| Formula | Space group | System | Theory | Calculated band gap [eV] | measured |
|---|---|---|---|---|---|
| W3MoC2Si2 | P3m1 | - | DFT (PBEsol) | 0.0 | - |
| Rh4Bi4Se3S | R3 | - | hybrid DFT (HSE06) | 0.7 | - |
| CaSb2SnO6 | R3 | - | rev-vdW-DF2 | 3.1 | - |
| ZnIn2SnO6 | R3 | +2.4% uniaxial strain along [0001] | r2SCAN0 | 4.0 | - |
| NbNi2Cu | P4/mmm | on the lattice of NbIr2Cu | hybrid DFT (HSE06) | 0.0 | - |
| Na2ZnSnSeS3 | Cm | - | B1WC | 2.1 | - |
| Y6InAgZn4 | I4/mmm | - | HSEsol | 0.0 | - |
| rock-salt GaN | Fm-3m | -1% uniaxial strain along [001] | hybrid DFT (HSE06) | 1.8 | unstrained GaN (hexagonal): band gap 3.4 eV (298 K, direct, approximate) |
| cubic antiperovskite Mg3NSb | - | - | PBE0-1/3 | 2.5 | Mg3NSb (Pm-3m): smallest direct gap 1.3 eV (film, 295 K, optical absorption onset) |
| Ca2Au4ZnGaIn2 | C222 | - | hybrid DFT (HSE06) | 0.0 | - |
| NiCuSb2 | P-3m1 | +2% biaxial strain in the (11-20) plane, other dimensions held | HSEsol | 0.0 | - |
| KRhS2 | P-3m1 | - | DFT (PBEsol) | 1.0 | - |
| cubic perovskite strontium metasilicate | - | -2.4% uniaxial strain along [110], other dimensions held | hybrid DFT (HSE06) | 5.0 | - |
| h-MgO | P63/mmc | +1.5% biaxial strain in the (11-20) plane | hybrid DFT (HSE06) | 4.9 | unstrained MgO (rock salt, Fm-3m): band gap 7.7 eV |
| LiBaInSb2 | I-4m2 | - | B3PW91 | 0.8 | - |
| Cs2ThAu2Te4 | C2/m | - | hybrid DFT (HSE06) | 1.4 | - |
| MgZn3O4 | I-42m | - | GW (G₀W₀@HSE06) | 3.8 | MgZn3O4 (alloy, P63mc): band gap 3.83 eV (film, optical absorption) |
| B3N2As | I-4m2 | +2.25% uniaxial strain along [110], other dimensions held | DD-r2SCANH | 1.9 | - |
| YScHf2Ag2 | P-1 | - | DFT (r2SCAN) | 0.0 | - |
| GdY3Ir6Ga2 | R3m | - | DFT (r2SCAN) | 0.0 | - |
| Zn3WN4 | I-42m | -3% biaxial strain in the (100) plane | hybrid DFT (HSE06) | 3.1 | unstrained Zn3WN4 (Pmn21): band gap 4.0 eV (powder, diffuse reflectance) |
| Co4Al3Ge | P4/mmm | - | BEEF-vdW | 0.0 | - |
| YZr3 | Pmm2 | - | sX-LDA | 0.0 | - |
| W3Ru | Fm-3m | on the lattice of Nb3Ru | OFR2 | 0.0 | - |
| BeZn2Te3 | P3m1 | - | DFT (r2SCAN) | 2.3 | - |
| Ta2SiP3 | P-4m2 | on the lattice of Hf2SiP3 | DFT-LDA | 0.0 | - |
| Cd4SSeTe2 | P-42m | - | GLLB-SC | 1.2 | - |
| GeSi3 | Cmcm | -1.5% biaxial strain in the (001) plane | hybrid DFT (HSE06) | 0.9 | - |
| KNa2Au3As2 | R-3m | - | N12-SX | 0.6 | - |
| V3Re | Fm-3m | - | DFT (r2SCAN) | 0.0 | V3Re (A15, Pm-3n): band gap 0 eV (a metal, no gap) |
| HfZrCSi | Pmn21 | - | hybrid DFT (HSE06) | 0.0 | - |
| Ag2ZnSiO4 | Pc | +1% uniaxial strain along [001], other dimensions held | hybrid DFT (HSE06) | 2.2 | - |